DFT results

Task: estimate the HSE06 result for Bi$_{3}$SbBrCl$_{3}$ in C2/m.
Answer: calculated band-gap energy 0.96 eV

Q: What does r²SCAN+rVV10 give for the lithium calcium antimonide LiCaSb in Pnma?
A: The highest hole effective mass in any crystal direction is 0.68 mₑ, the separation ΔE between the top valence band and the next lower band at the hole band edge is 0.20 eV, the closest approach in energy of the next band to the lowest conduction band in the vicinity of the CBM is 0.00 eV, the minimum energy spacing between the highest and second-highest valence bands near the band edge is 0.12 eV and the mean effective mass m* of the heavier charge carrier is 0.48 mₑ.

Task: estimate the r²SCAN with independent particles and HSE06's gap result for the rhenium aluminum silicide ReAlSi in P4/nmm (gap: HSE06, wavelength: 589, thickness: 500).
Answer: ion-clamped dielectric constant within the independent-particle approximation (IPA) 15.61

Task: estimate the HSE06 result for Sn$_{2}$P$_{2}$S$_{6}$ in R-3.
Answer: calculated minimum vertical gap between the valence and conduction bands 2.29 eV

Task: estimate the PBEsol, Reuss's bound at 300 K result for the rhenium arsenide Re$_{3}$As$_{7}$ in Im-3m.
Answer: PBEsol-calculated K$_{Reuss}$ at room temperature 171 GPa

Q: What does r2SCAN give for TeO$_{3}$ in R-3c (remark: without LO-TO splitting)?
A: The maximum zone-center phonon frequency (no LO-TO splitting) is 847 cm⁻¹.

Task: estimate the r²SCAN+rVV10 result for pyrite-type ZnS$_{2}$.
Answer: magnetic moment 0.00 Bohr magnetons per atom

Task: estimate the r²SCAN+rVV10 result for Ca(OH)2 in P-3m1.
Answer: ΔE$_{f}$ -2.05 eV atom⁻¹
In experiments on it, the formation enthalpy is -235.8 kcal/mol (portlandite, 298 K).

Q: What does r2SCAN give for GeBrF in Pnma?
A: The cell volume per atom is 24.6 Å³/atom.

Task: estimate the r2SCAN result for K3NaPb4O6 in R3.
Answer: cell volume per atom 20.5 Å³/atom

Q: What does PBEsol+U, of the electrons alone, at long wavelengths give for CuBeF4 in Pnma?
A: The linear birefringence is 0.025 and the refractive index n is 1.515.

Task: estimate the r2SCAN result for the rubidium thallium fluoride RbTlF$_{4}$ in Pbcm.
Answer: cell volume per atom 18.1 Å³/atom

Task: estimate the r2SCAN result for Tc$_{3}$Al intermetallic in P6$_{3}$/mmc.
Answer: magnetic moment 0.00 Bohr magnetons per atom

Q: What does r2SCAN give for Lu2O3 in R-3c?
A: The cell volume per atom is 13.6 Å³/atom.
Experimentally, Lu2O3 (I213) has a volume of 14.02 Å³/atom (diffraction).

Task: estimate the r²SCAN+rVV10 result for Hg$_{3}$Ta$_{2}$O$_{2}$F$_{8}$ in P-1.
Answer: cell volume per atom 16.2 Å³/atom

Task: estimate the r²SCAN+rVV10 result for the potassium gold telluride KAuTe$_{2}$ in P4/mbm.
Answer: cell volume per atom 32.7 Å³/atom

Task: estimate the r2SCAN result for the potassium sodium lithium phosphide KNaLiP in P-3m1.
Answer: density ρ 1.74 g/cm3, energy relative to competing phases 37 meV/atom and cohesive energy per atom 2.24 eV atom⁻¹

Task: estimate the G₀W₀@r²SCAN (without spin-orbit coupling, for such light atoms) result for Li$_{3}$PH$_{2}$ in P4mm.
Answer: calculated E$_{g}$^dir (G0W0+SOC) 3.97 eV and calculated E$_{g}$,dir − E$_{g}$ (G0W0+SOC) 1.01 eV

Q: What does PBEsol give for the yttrium scandium sulfide YScS$_{2}$ in I4$_{1}$/amd?
A: The cell volume per atom is 18.8 Å³/atom.

Q: What does PBE give for the actinium nickel antimonide AcNiSb in P6$_{3}$/mmc (compare: mixture)?
A: The DFT-PBE atomic volume is 25.90 Å³/atom and the ΔE$_{f}$ (PBE) is -0.814 eV atom⁻¹.

Task: estimate the PBEsol with the coupling to phonons result for ZrSn2 in Fddd.
Answer: electronic specific heat coefficient γ 3.09 mJ/(mol K²)

Q: What does r²SCAN+rVV10 give for Rb3Au3Sb2 in R-3m?
A: The density ρ is 7.02 g/cm3, the energy relative to competing phases is -35 meV/atom and the cohesive energy per atom is 2.95 eV atom⁻¹.

Task: estimate the GW (G₀W₀@r²SCAN) result for wolframite-type ScTaO$_{4}$.
Answer: calculated band-gap energy 6.36 eV

Q: What does AMSET (r²SCAN's bands fitted to HSE06's, with spin-orbit coupling) give for Cs$_{3}$Bi$_{2}$Br$_{9}$ perovskite (temperature: 300, bands: hse06, carriers: holes, doping: 19)?
A: The hole mobility at room temperature (AMSET) is 3 cm2/V·s, the AMSET hole mobility along the second-best axis at room temperature is 2 cm2/V·s, the fraction of hole scattering due to polar phonons in the pure crystal at room temperature is 98 %, the hole POP scattering rate at room temperature (undoped crystal) is 513.6 per ps, the hole mobility at p = 10¹⁹ cm⁻³ and 300 K (AMSET) is 7 cm2/V·s and the p-type conductivity at p = 10¹⁹ cm⁻³ and 300 K (AMSET) is 11 S/cm.